DFT results

crystal & symmetry & system & functional & remark & result & lab value \\
\hline
Sc2ZnIn & P4/mmm & +4.5% shear strain between [100] and [001] & DFT-LDA & - & N(E) within ~0.2 eV of EF 0.764 states/eV per atom; Fermi velocity averaged over the Fermi surface 2.659 10⁵ m/s; energy difference ΔE with respect to the unstrained lattice 9.611 meV/atom; shearing stress 3.561 GPa & - \\
Pb2GeSiO8 & C2/m & - & r2SCAN meta-GGA & - & formation energy from the elements -1.5 eV per atom & - \\
TaRu3Al2 & P4/mmm & - & HSE06 hybrid DFT & - & C33 440.5 GPa; C44 112.7 GPa; Poisson's ratio νH in the Hill approximation 0.265; longitudinal sound velocity vl (polycrystalline) 6.308 km/s; transverse acoustic velocity vT in polycrystalline form 3.569 km/s; θD from the mean sound velocity 489.7 K & - \\
dolomite-type CdMgC2O6 & R-3 & - & r²SCAN+D4 & without LO-TO splitting & highest Γ-point phonon frequency 1440 1/cm & - \\
In2Ga4NP4As & P1 & -0.5% biaxial strain in the (100) plane & HSE06 hybrid DFT & - & average volume per atom 20 A^3/atom & - \\
Hf2CSi & P6_3/mmc & - & HSE12 & - & N(E) within ~0.2 eV of EF 0.236 states/eV per atom; Voigt–Reuss–Hill shear modulus 120.5 GPa; Young's modulus (Voigt–Reuss–Hill average) 294.0 GPa; C11 317.7 GPa; C12 77.61 GPa; C13 114.2 GPa & - \\
CaPtGeSi2 & I4mm & on the lattice of CaNiGeSi2 & mBEEF & - & N(E) within ~0.2 eV of EF 0.241 states/eV per atom & - \\
Ca3SeC3 & P-6m2 & -2.25% uniaxial strain along [0001] & HSE06 hybrid DFT & - & lowest optical phonon frequency at Γ (imaginary shown as negative) 88.68 1/cm & - \\
AlGaTe2 & Cm & - & DFT-LDA & doubtful: it includes the strain energy of another functional's geometry & GaTe–AlTe mixing energy (C2/m endmembers as reference) -9.884 meV/atom & - \\
CaIrSn & P4/nmm & -1.5% biaxial strain in the (001) plane & HSE06 hybrid DFT & without LO-TO splitting & highest Γ-point phonon frequency 217 1/cm & - \\
LuInSi2O7 & C2 & - & AM05 & doubtful: it includes the strain energy of another functional's geometry & formation energy from the elements -2.8 eV per atom & - \\
calcium metagermanate perovskite & Pnma & - & r²SCAN+D3(BJ) & - & average volume per atom 10 A^3/atom & volume 10.32 Å³/atom (diffraction) \\
NaLi2AcP2 & P-3m1 & - & MACE-MPA-0 (machine-learned potential) & - & bulk modulus 51 GPa & - \\
TiMo2 & Cmcm & - & PET-OMAD-S (machine-learned potential) & - & formation energy from the elements -0.1 eV per atom & - \\
NiCuTe & F-43m & -3% biaxial strain in the (001) plane & r2SCAN meta-GGA & - & calculated density 8.483 g/cm³; average nearest-neighbour interatomic distance 2.517 Å; shortest Ni–neighbor distance in the first coordination shell 2.517 Å; longest Ni bond length in the first coordination shell 2.517 Å; ε⊥ (normal to the (001) plane) 5.169 % & - \\
CsLiCdTe2 & I-4m2 & - & DFT (PBEsol) & without LO-TO splitting & highest Γ-point phonon frequency 277 1/cm & - \\